Calculated properties

Formula & Space group & Case & Theory & Remark & Result & experimental value \\
\hline
ZnFePO5 & P-1 & - & DFT (PBEsol) & - & max. atomic spin moment ms 3.513 μB & - \\
Be3ZnSeTe3 & Pmm2 & - & DFT (r2SCAN) & - & mean atomic volume 22.5 Å³/atom & - \\
Pb5SSe3Te & Cm & (010) surface, 6.5 Å film & DFT (r2SCAN) & - & specific surface energy 0.45 J m⁻² & - \\
Sr4Si3GeF4 & Pm & - & DFT-LDA & - & hole effective mass (harmonic mean over directions) 1.039 m_e & - \\
Cs2CuMnCl6 & I4/mmm & (100) surface, 7.2-Å-thick slab & DFT (r2SCAN) & - & max. atomic spin moment ms 3.988 μB & - \\
CoCu6 & R-3 & - & hybrid DFT (HSE06) & - & D(E) averaged from about 0.4 eV below to about 0.4 eV above EF 0.255 states/eV per atom; degree of spin polarisation around EF -6.73 %; max. atomic spin moment ms 2.025 μB & - \\
Rb2Na4AsP & Pmm2 & - & DFT (r2SCAN) & - & calculated bandgap energy 0.51 eV & - \\
AgAlSe2 & P42/m & - & HSEsol & - & calculated bandgap energy 3.51 eV & AgAlSe2 (I-42d): band gap 2.7 eV (powder, diffuse reflectance) \\
MgAuIn & P-62m & neutral point defect V_{Au} (next to 3 In and 6 Mg), periodic cell with 27 atoms & DFT (PBEsol) & - & D(E) averaged from about 0.4 eV below to about 0.4 eV above EF 0.323 states/eV per atom & - \\
half-Heusler ThRhSb & - & (110) surface, 4.7-Å-thick slab & hybrid DFT (HSE06) & - & CBM depth below vacuum 2.79 eV & - \\
rhombohedral Bi & - & point defect Pb_{Bi}, substitution level 1/32 & DFT (r2SCAN) & doubtful & D(E) averaged from about 0.4 eV below to about 0.4 eV above EF 0.225 states/eV per atom & - \\
LaTaSi3 & P63/mmc & - & DFT (r2SCAN) & - & lattice constant a 6.210 angstrom; c-axis lattice parameter 5.804 angstrom; density ρ 6.923 g/cm³; mean distance to the closest neighbouring atom 2.600 angstrom; minimum distance between any two atoms 2.414 angstrom & - \\
AgBi2Se3Cl & P21/m & point defect S_{Cl}, substitution level 1/4 & optB86b-vdW & - & calculated largest Eg near the Fermi energy 0.590 eV; calculated electronic gap between occupied and empty levels 0.000 eV & - \\
OsOCl2 & Immm & nanosheet, 1L & HSE06+D3(BJ) & doubtful & workfunction 5.33 eV & - \\
HfTi4Se8Te2 & P-3m1 & neutral point defect Te_{i}, 45-atom supercell, elemental reference states & HSE06+D3(BJ) & doubtful: it includes the strain energy of another functional's geometry & E_form 1.67 eV & - \\
Th2S2SeH2 & - & nanosheet & r2SCAN+D4 & - & CBM depth below vacuum 4.38 eV & - \\
V4W5 & I4/mmm & (110) surface, 13.0-Å-thick slab & DFT-LDA & - & workfunction 5.07 eV & - \\
Mg2SSe & Pmmn & - & DFT (PBEsol) & - & formation energy -1.37 eV/atom & - \\
Ga4TeSe3 & P63mc & point defect Ge_{Ga} (site 1 of 4), 12.5% Ge doping & optB88-vdW & - & calculated electronic gap between occupied and empty levels 0.000 eV & - \\
PdNb2Te6 & C2/m & - & hybrid DFT (HSE06) & - & D(E) averaged from about 0.4 eV below to about 0.4 eV above EF 0.235 states/eV per atom & - \\
perovskite GdTiO3 & - & (100) surface, 11.2-Å-thick slab & MACE-MPA-0 (machine-learned potential) & - & specific surface energy 1.05 J m⁻² & - \\
In2Al3Sb5 & I-4m2 & (100) surface, 8.9 Å film & DFT (r2SCAN) & - & CBM depth below vacuum 3.96 eV & - \\
Cd3O2S & Cc & (010) surface, 11.3-Å-thick slab & DFT (r2SCAN) & - & VBM depth below vacuum 6.23 eV & - \\
ZrS3 & P21/m & - & r2SCAN+rVV10 & - & lattice constant a 5.148 angstrom; lattice parameter b 3.637 angstrom; c-axis lattice parameter 9.008 angstrom & a = 5.134, b = 3.636, c = 9.003 Å (powder XRD, on the paper's own axes) \\